wurtzite indium(III) phosphide (11-20) (P6$_3$mc), 6.3 Å slab by GGA-PBE → ionization potential 5.48 eV; vs measured: InP (F-43m): ionisation energy = 5.85 eV
(1 0 0)-oriented tetragonal CsAuBr3 surface, d_slab = 7.9 Å by GGA-PBE → E$_{surf}$ 0.08 J/m2
PdAu$_2$AgCu$_2$Sn$_2$ (Pm) by GGA-PBE → average volume per atom 17.6 Å^3/atom
ordered Ga$_{0.5}$In$_{0.5}$P (C2/m), Te dopant on a P site, 1 of 18 replaced by GGA-PBE → substitution energy E$_{sub}$ -0.14 eV
CoAl (C2/m), (001) surface, 3.9 Å film by PET-OMat-S (machine-learned potential) → E$_{surf}$ 1.88 J/m2
Ge3Si3N8 (P-6), neutral N vacancy (next to 3 Ge), 28-atom cell by GGA-PBEsol → average outward movement of the atoms coordinating the defect site -0.115 angstrom, max. displacement of host atoms 0.115 angstrom
potassium mercury oxide K$_2$HgO$_2$ (I4/mmm), (100) face, 7.8 Å slab by GGA-PBE (remark: doubtful: it includes the strain energy of another functional's geometry) → E$_{surf}$ 0.38 J/m2
K2PtC2 (P-3m1), (11-20) surface, 5.2 Å film by r²SCAN → average nearest-neighbor distance 2.005 angstrom, geometric slab thickness excluding atomic radii 3.232 angstrom, shortest interatomic distance d$_{min}$ 1.267 angstrom
titanium iridium oxide TiIrO$_4$ (Cmmm), neutral Ti-site vacancy, cell size N$_{atoms}$ = 24 by r²SCAN → N(E) within ~0.4 eV of E$_F$ 0.506 states/eV per atom
Ni2AlBi (Pmn21) by GGA-PBE (remark: doubtful: it includes the strain energy of another functional's geometry) → heat of formation -0.09 eV per atom
CaFCl (P3m1) by GLLB-SC → effective mass of electrons 1.25 m_e
RbSn2AsBr2 (P-6m2, #187), selenium dopant on a bromine site, 1-in-8 replacement by GGA-PBEsol (remark: doubtful: the moment doesn't fit the electron count, so bands are partly filled on this k-mesh) → cell spin magnetic moment 0.707 Bohr magnetons, largest atomic spin magnetic moment 0.050 Bohr magnetons
Al$_6$SbAs$_4$P (Cm) by GFN1-xTB (tight binding) → v$_t$ (polycrystal) 2.685 km/s, Debye temperature from elastic constants 319.2 K
TaNbP4 (Cm), neutral N interstitial, 36-atom cell, from the pure elements by GGA-PBEsol → formation energy E$_f$ 1.84 eV
Ni-Pt compound NiPt, film, in (110) orientation,, ≈8-Å-thick layer, film plane {100} in the underlying cubic frame, outermost Pt exchanged for Au by GGA-PBEsol → magnetic moment 0.43 Bohr magnetons per atom
corundum-type indium(III) oxide (0001) (R-3c), 7.2 Å slab by PBEsol+D3(BJ) → ionization potential 7.26 eV; vs measured: In2O3 (Ia-3): ionisation energy = 8.15 eV
W$_2$Mo$_2$S$_3$Se$_5$ (P3m1), neutral Mo antisite on the W site (site 1 of 2), cell size N$_{atoms}$ = 36 by rVV10 → average outward movement of the atoms coordinating the defect site 0.001 angstrom, max. displacement of host atoms 0.008 angstrom
baddeleyite (zirconium dioxide), (001) face, 5.3 Å slab by HSE06@PBE → calculated electronic band gap 5.81 eV; vs measured: bulk ZrO2 (P21/c): band gap = 5.3 eV
Ni2PAs (P-6m2), (11-20) surface, 3.5 Å film by rVV10 → electron work function 4.83 eV
potassium hexafluoroplatinate(IV) (P-3m1), (10-10) face, 10.2 Å slab by HSE06@PBE → calculated minimum direct band gap 4.676 eV
tantalum tungsten molybdenum silicide TaWMoSi$_6$ (Fmm2), (100) face, 6.8 Å slab by GGA-PBEsol → N(E) within ~0.2 eV of E$_F$ 0.808 states/eV per atom
Co-Al compound CoAl$_2$ (P2/m), (001) face, 12.7 Å slab by LDA → calculated electronic band gap 0.00 eV
ordered Al$_{0.75}$Ga$_{0.25}$P (P-43m) by GFN1-xTB (tight binding) → average volume per atom 21.7 Å^3/atom
defect chalcopyrite zinc aluminum selenide by GGA-PBEsol → mean clamped-ion dielectric constant 6.595, isotropically averaged refractive index n(λ → ∞) 2.568, extraordinary minus ordinary refractive index 0.006